formula, space group, system, measured, functional, remark, result
FeAlGe, #107, -, -, r2SCAN, -, maximum magnetic moment on an individual atom 1.55 μ_B; volume magnetization μ0M 0.00 T; magnitude of the spin polarisation of the Fermi-level density of states 0.00 %; min(E_non-FM) − EFM -16 meV per magnetic atom
TiTaSi, #70, (130)-oriented surface, -, r2SCAN, -, electron work function 4.42 eV
ordered Cd0.2Zn0.8Se0.8S0.2, #82, -, -, r²SCAN+rVV10, -, volume 22.8 A^3/atom
Co3Pd5, #123, -, -, r2SCAN, -, bulk modulus 180 GPa
ZrWMo, #74, (010)-oriented surface, -, r2SCAN, -, surface energy γ 3.04 J/m²
β-chromic phosphate, -, -, "ordered moment 2.55 μB (for Cr, 5 K, powder neutron diffraction)", r²SCAN+U+rVV10, -, maximum magnetic moment on an individual atom 2.40 μ_B; volume magnetization μ0M 0.00 T; min(E_non-FM) − EFM -9 meV per magnetic atom
Ni2Cu, #139, -, -, r2SCAN, -, theoretical density 9.26 g/cc; formation energy with respect to competing phases 43 meV per atom; cohesion energy 4.36 eV per atom; total density of states (TDOS) at EF 0.68 per eV per atom
Sr3Ge2O7, I4/mmm, -, -, HSE06, -, volume 12.1 A^3/atom
Er2CI2, #164, -, -, HSE06, 4f levels left out, computed electronic band gap 1.09 eV
SrPd, #63, -, -, "r²SCAN, for its lowest face", -, E_surf 0.45 J/m²; electron work function 2.53 eV
NbMo4Ni4P4, #87, (301)-oriented surface, -, RPBE, "on (301), C next to Mo and Nb, O to Nb", "Ea(CO(g) dissociative adsorption, RPBE) 0.19 eV; dissociation barrier of adsorbed CO (RPBE) 1.74 eV; CO dissociation TS energy (RPBE) 0.19 eV; RPBE dissociative adsorption energy of CO (adjacent fragments) -1.10 eV"
Mg2MnPd5, Pbam, (041) surface, -, r2SCAN, -, surface energy γ 1.39 J/m²